[first-order quasi-harmonic phonons in HSE06 (with r2SCAN's k-mesh correction)] α-gallium(III) oxide: V(300 K) from first-order QHA with HSE06 = 9.74 Å³ per atom, absolute ratio of negative- to positive-Grüneisen mode contributions to thermal expansion at 300 K (HSE06) = 0.00 %; vs experimental value: Ga2O3 (C2/m): volume 10.44 Å³/atom (273 K, diffraction)